Calculated properties

With SevenNet-0 (machine-learned potential), we obtain for NiPd$_2$IrGe$_2$ (P$\bar{4}$m2, tetragonal) a ΔH$_f$ of -0.42 eV atom⁻¹.

With GFN1-xTB (tight binding), we obtain for a neutral Mo-on-Nb antisite in NbMoS4 (P-6m2) (24-atom cell) a D(E) averaged from about 0.4 eV below to about 0.4 eV above E$_F$ of 0.389 states/eV per atom.

Calculations on Cd$_4$Te$_3$S (P$\bar{4}$3m, cubic) with DFT (PBEsol) yield a maximum zone-centre phonon frequency ω$_{max}$ of the modelled cell of 239.5 1/cm and a CdS–CdTe mixing energy (F$\bar{4}$3m endmembers as reference) of 25.75 meV atom⁻¹.

Calculations on the GaLiNa$_2$As$_2$(110) surface (Cmce, orthorhombic) (9.2 Å film) with PBE0@PBE yield a conduction band minimum below the vacuum level of 2.84 eV.

With DFT (PBE), we obtain for the MoWC(010) surface (Pna2$_1$, orthorhombic) (9.1 Å film) a D(E) averaged from about 0.2 eV below to about 0.2 eV above E$_F$ of 0.608 states/eV per atom.

Calculations on Cd$_\text{In}$ (site 5 of 6) in In$_6$Te$_3$Se$_2$S (P3m1, trigonal) (16.7% Cd) with r²SCAN+D3(BJ) yield a lattice parameter along the a axis of 4.153 Å, a c-axis lattice parameter of 25.46 Å, an average distance from the dopant site to its 4 nearest neighbors of 2.769 Å and a ΔV/V (per-atom volumes) of -1.278 %.

With DFT (PBE), we obtain for the (110) surface of L10 NiZn (P4/mmm) (9.6 Å film) a D(E) averaged from about 0.2 eV below to about 0.2 eV above E$_F$ of 0.451 states/eV per atom.

With DFT (PBE), we obtain for InAuTe$_2$ (R3m, rhombohedral) a D(E) averaged from about 0.2 eV below to about 0.2 eV above E$_F$ of 0.239 states/eV per atom and an average Fermi velocity of 3.957 10⁵ m/s.

With DFT (PBEsol), we obtain for the (110) surface of Sc3InAlN5 (I4mm) (8.9 Å film) a conduction band minimum below the vacuum level of 3.04 eV.

With DFT (PBEsol), we obtain for the NbP(110) surface (I4$_1$md, tetragonal) (5.9 Å film) a surface energy γ of 2.49 J/m2.

Calculations on ScIn2Cu3O6 (C2/m) with DFT (PBEsol) yield a volume of 13.4 Å3/atom.

Calculations on the (11-20) surface of CoAg (P-6m2) (9.5 Å film) with DFT (PBE) yield an average nearest-neighbor distance of 2.491 Å, a geometric slab thickness excluding atomic radii of 8.694 Å and a shortest nearest-neighbor distance of 2.241 Å.

With DFT (PBE), we obtain for the Pt$_2$GeSi(010) surface (Pmc2$_1$, orthorhombic) (12.2 Å film) a surface energy γ of 1.60 J/m2.

With PET-OMat-S (machine-learned potential), we obtain for InAl$_3$P$_2$AsSb (Pmm2, orthorhombic) a ΔH$_f$ of -0.36 eV atom⁻¹.

Calculations on the InAgSe$_2$(100) surface (P4/nmm, tetragonal) (5.9 Å film) with WC yield a D(E) averaged from about 0.2 eV below to about 0.2 eV above E$_F$ of 0.578 states/eV per atom.

With r2SCAN meta-GGA, we obtain for Sc$_4$ZnMgS$_8$ (F$\bar{4}$3m, cubic) an effective mass of electrons of 0.40 m0.

With DFT (PBEsol), we obtain for the orthorhombic WP$_2$(010) surface (22.3 Å film) an E$_{vac}$ − E$_F$ of 4.95 eV.

With DFT (PBEsol), we obtain for In$_2$Ba$_3$O$_6$ (I4/mmm, tetragonal) a theoretical energy band gap of 0.94 eV. As measured, it has a band gap of 2.8 eV (tetragonal, powder).

With DFT (PBE), we obtain for the Pb$_2$SnGe$_3$(100) surface (I$\bar{4}$m2, tetragonal) (9.0 Å film) a surface energy γ of 0.53 J/m2.

With r2SCAN meta-GGA, we obtain for moganite (SiO$_2$) (C2/c, monoclinic) a shortest nearest-neighbor distance of 1.611 Å.

Calculations on N$_\text{O}$ (site 1 of 2) in NbGdO$_4$ (C2/c, monoclinic) (12.5% N) with DFT (PBE) yield a lattice parameter along the a axis of 7.152 Å, a cell length b of 11.25 Å, a c-axis lattice parameter of 5.105 Å, an average nearest-neighbor distance at the doped site of 1.988 Å and a ΔV/V (per-atom volumes) of 0.533 %.

With rev-vdW-DF2, we obtain for Sc$_2$Ge$_2$S$_5$ (P$\bar{3}$m1, trigonal) a theoretical energy band gap of 0.94 eV.

With r2SCAN meta-GGA, we obtain for the 2H-SiGe(10$\bar{1}$0) surface (16.9 Å film, hydrogen-capped) (remark: doubtful: it includes the strain energy of another functional's geometry) a surface formation energy with respect to the bulk and H$_2$ molecules of 0.230 J/m2.

With DFT (PBE), we obtain for the NiPdCo$_2$(110) surface (Pmmm, orthorhombic) (4.2 Å film) a D(E) averaged from about 0.2 eV below to about 0.2 eV above E$_F$ of 1.214 states/eV per atom, a spin polarization ratio near the Fermi energy of -73.09 % and a max. atomic spin moment m$_s$ of 1.865 μ_B.

Calculations on the TiHfO$_4$(100) surface (P$\bar{4}$2$_1$m, tetragonal) (9.5 Å film) with DFT (PBEsol) (remark: doubtful: it includes the strain energy of another functional's geometry) yield a surface energy γ of 1.14 J/m2.

With MACE-MPA-0 (machine-learned potential), we obtain for VNb$_3$Ta$_2$N$_6$ (P3, trigonal) a volume of 11.1 Å3/atom.

With r²SCAN+D4, we obtain for neutral Al$_\text{Sb}$ in Al$_3$As$_2$Sb (I$\bar{4}$m2, tetragonal) (30-atom cell, from the pure elements) (remark: doubtful: it includes the strain energy of another functional's geometry) a formation enthalpy of 2.74 eV.

With PBE+D3, we obtain for the GaInPAs(11$\bar{2}$0) surface (R3m, rhombohedral) (8.3 Å film) a conduction band minimum below the vacuum level of 3.93 eV.

With PBE+D3(BJ), we obtain for a two-dimensional (2D) nanosheet of Ga$_2$TeSe (R3m, rhombohedral) (1 layer) an average nearest-neighbor distance of 2.518 Å, a separation of the outermost nuclei along the surface normal of 4.920 Å and a lattice parameter along the a axis of 3.931 Å.

With PET-MAD-S 1.6 (machine-learned potential), we obtain for P$_\text{Si}$ in Si$_4$C$_3$Ge (P$\bar{4}$3m, cubic) (1 in 32) a substitution energy E$_{sub}$ of 0.91 eV.

Calculations on a two-dimensional (2D) nanosheet of Sb$_2$SeTe$_2$ (R3m, rhombohedral) (1 layer) with r²SCAN+rVV10 (remark: doubtful) yield a conduction band minimum below the vacuum level of 4.69 eV.

Calculations on neutral O$_\text{i}$ in HfN (P6$_3$/mmc, hexagonal) (under -3% of biaxial strain in the (0001) plane, 36-atom cell) with r2SCAN meta-GGA yield a D(E) averaged from about 0.4 eV below to about 0.4 eV above E$_F$ of 0.246 states/eV per atom.